[r2SCAN+rVV10] AlZr3N in Pm-3m: K_0 = 154 GPa
[r2SCANh] strontium aluminate in P21: volume per atom = 13.6 A^3/atom; vs measured: volume = 13.71 Å³/atom (diffraction)
[r2SCAN] SnGa4Sb2Te in I-42m: lowest antisite pair formation energy = 0.14 eV
[r2SCAN+rVV10] CsBaI3 in Pnma: crystallographic density D_x = 4.48 g/cc, energy relative to competing phases = 25 meV per atom, E_coh per atom = 3.44 eV atom⁻¹; vs measured: CsBaI3 (phase not stated): density = 4.8 g/cm³ (single crystal, Eu-doped)
[r2SCAN] YGe5 in Cmcm: formation energy per atom = -0.15 eV atom⁻¹
[r2SCAN+U] Nb18RuTi5O36 in P1 (remark: the magnetic order is undecided): magnetic moment = 0.03 μB per atom
[r2SCAN+rVV10] CdTmCsTe3 in Cmcm: crystallographic density D_x = 6.08 g/cc, energy relative to competing phases = -17 meV per atom; vs measured: density = 6.036 g/cm³ (orthorhombic, calculated from X-ray cell)
[r2SCAN+rVV10] GaSc3N(110) surface in Pm-3m: specific surface energy = 2.00 J m-2
[r2SCAN+rVV10] shortite Na2Ca2C3O9(011) surface: specific surface energy = 0.68 J m-2
[vdW-DF-cx] Ta2CTe2 in P3m1: crystallographic density D_x = 10.83 g/cc, energy relative to competing phases = 20 meV per atom, density of states at the Fermi energy = 0.12 per eV per atom
[r2SCAN+rVV10] wurtz-stannite CdAg2SiS4: crystallographic density D_x = 4.60 g/cc, energy relative to competing phases = -8 meV per atom, E_coh per atom = 3.66 eV atom⁻¹
[DD-RSH-CAM with spin-orbit coupling] ScLa3O6 in Ia-3: calculated bandgap = 5.07 eV
[HSE06] InYN2 in Pna21: calculated bandgap = 2.59 eV
[r2SCAN] YScO2(O2) in Cm: self-trapped electron level depth = 4.09 eV, electron self-trapping energy = 2.48 eV
[r2SCAN] HfTa5C6 in C2/m: formation energy per atom = -0.77 eV atom⁻¹
[r2SCAN+rVV10] Sn8CrPb27Te36 in Amm2: K_0 = 41 GPa